Re3MoS4Te4 [R3m] by MACE-MPA-0 (machine-learned potential) → average volume per atom 22.0 Å3/atom
AsSb [P21/m, monoclinic] by r2SCAN+rVV10 → average volume per atom 29.8 Å3/atom [expt.: AsSb (R-3m): volume 25.35 Å³/atom (diffraction)]
Sr2ScTaO6 [P4/mmm, tetragonal], under uniaxial strain of +1.5% in the [001] direction by PET-MAD-S 1.6 (machine-learned potential) → average volume per atom 13.4 Å3/atom
Pb3Sn2CdTe6 [C2/m, monoclinic], at 0.5 gigapascals by MACE-MPA-0 (machine-learned potential) → average volume per atom 33.0 Å3/atom
Y5As [R-3m, rhombohedral] by LDA → average volume per atom 28.8 Å3/atom
CaIn2Sb [P4/mmm, tetragonal], at 1.5 gigapascals by HISS → average volume per atom 26.2 Å3/atom
AlGaSe2 [Cm] by r2SCAN+D3(BJ) → average volume per atom 24.8 Å3/atom
Mo2Ir3 [P3m1], at 12 GPa by MACE-MPA-0 (machine-learned potential) → average volume per atom 14.3 Å3/atom
Re2GaC [P63/mmc] by r2SCAN → average volume per atom 12.5 Å3/atom
Cu7In [Fm-3m] by HSE06 → average volume per atom 13.2 Å3/atom
Ni3HgAlGa [Pmmm, orthorhombic] by PBEsol → average volume per atom 12.8 Å3/atom
ε-Co [P4132, cubic] by PBEsol → average volume per atom 10.6 Å3/atom [expt.: Co (Fm-3m): volume 11.17 Å³/atom (diffraction)]